Calculated properties

[RPBE] NaVSi2O6 [C2/c]: ΔH_f = -2.36 eV atom⁻¹
[revPBE] α-lanthanum sulfide: ΔH_f = -2.14 eV atom⁻¹; vs experiment: formation enthalpy = -1287 kJ/mol (orthorhombic)
[LAK] Cs₂HgCl₄ (cesium tetrachloromercurate) [Pnma]: ΔH_f = -1.70 eV atom⁻¹
[BEEF-vdW, with its ensemble's spread] Na₂Ti₃O₇ (sodium trititanate) [P2₁/m]: ΔH_f = -2.79 eV atom⁻¹; vs experiment: formation enthalpy = -3479.8 kJ/mol (monoclinic, 298.15 K)
[optB86b-vdW] KZn₄(BO₃)₃ [P2/c]: ΔH_f = -2.05 eV atom⁻¹
[PBE] Sr₂SnS₃F₂ [Pnma]: ΔH_f = -2.17 eV atom⁻¹
[MS2] Ti₂AlC MAX phase [P6₃/mmc]: ΔH_f = -0.76 eV atom⁻¹
[BEEF-vdW, with its ensemble's spread] Zn₃As₂ (zinc arsenide) [P4₂/nmc]: ΔH_f = -0.15 eV atom⁻¹; vs experiment: formation enthalpy = -136 kJ/mol
[vdW-DF2] B2 RhAl [Pm-3m]: ΔH_f = -1.03 eV atom⁻¹; vs experiment: formation enthalpy = -212.7 kJ/mol (powder, direct synthesis calorimetry)
[rVV10] inverse spinel iron orthotitanate [Imma]: ΔH_f = -2.00 eV atom⁻¹; vs experiment: Fe2TiO4 (ulvöspinel, Fd-3m): formation enthalpy = -1497.5 kJ/mol (298 K)
[PBE0] KEuGeS₄ [P2₁]: ΔH_f = -1.21 eV atom⁻¹
[revTPSS] α-molybdenum trioxide (remark: it relaxed far from the starting structure): ΔH_f = -1.82 eV atom⁻¹; vs experiment: formation enthalpy = -745.2 kJ/mol (molybdite, 298 K)
[LAK] barite (barium sulfate): ΔH_f = -2.48 eV atom⁻¹; vs experiment: formation enthalpy = -1465 kJ/mol (298.15 K)
[r2SCAN+rVV10] wolframite indium niobate: ΔH_f = -2.56 eV atom⁻¹
[HSE06] C15 ZrCo₂ [Fd-3m]: ΔH_f = -0.17 eV atom⁻¹; vs experiment: formation enthalpy = -107 kJ/mol (298 K, direct synthesis calorimetry)
[HSE06] rock-salt strontium oxide: ΔH_f = -2.77 eV atom⁻¹; vs experiment: formation enthalpy = -590.4 kJ/mol (298 K)
[r2SCAN+rVV10, corrected for spin-orbit coupling] half-Heusler zirconium nickel tin [F-43m]: ΔH_f = -0.77 eV atom⁻¹
[r2SCAN] Tl₄Nb₂S₁₁ [P-1]: ΔH_f = -0.67 eV atom⁻¹
[OFR2] NaCl-type calcium telluride: ΔH_f = -1.77 eV atom⁻¹; vs experiment: formation enthalpy = -63 kcal/mol
[PET-OMat (a learned potential that was trained on PBE), at its own relaxed structure and not DFT's] rhombohedral antimony telluride: ΔH_f = -0.14 eV atom⁻¹; vs experiment: formation enthalpy = -56.5 kJ/mol (rhombohedral, 298 K)
[revTPSS] ThCr2Si2-type BaPd₂As₂: ΔH_f = -0.76 eV atom⁻¹
[PBE+D3] defect chalcopyrite HgIn2Te4 [I-4]: ΔH_f = -0.24 eV atom⁻¹
[r2SCAN] Ba₂B₆O₉(OH)₄ [P2₁]: ΔH_f = -2.44 eV atom⁻¹
[PBEsol] Sb₂O₅ (antimony pentoxide) [C2/c]: ΔH_f = -1.30 eV atom⁻¹; vs experiment: formation enthalpy = -971.9 kJ/mol (298 K, Barin thermochemical tables)